Computed values

DFT (PBEsol) gives Pt3Zn3Ge2 in Pm (-0.8% biaxial strain in the (001) plane) a volume of 15.6 Å³/atom.
MACE-MPA-0+D3(BJ) (machine-learned potential) gives SrHgPBr in Pmm2, No. 25 (uniaxially strained by -1% along [010]) a volume of 30.3 Å³/atom.
rev-vdW-DF2 predicts that Ge<sub>2</sub>OF<sub>2</sub> in C2/m, No. 12 (-1% equibiaxial strain in (001)) has a volume of 16.0 Å³/atom.
DFT (PBE) gives orthorhombic GdScO<sub>3</sub> a volume of 12.8 Å³/atom. In the lab, GdScO3 (Pnma) shows a volume of 12.47 Å³/atom (diffraction).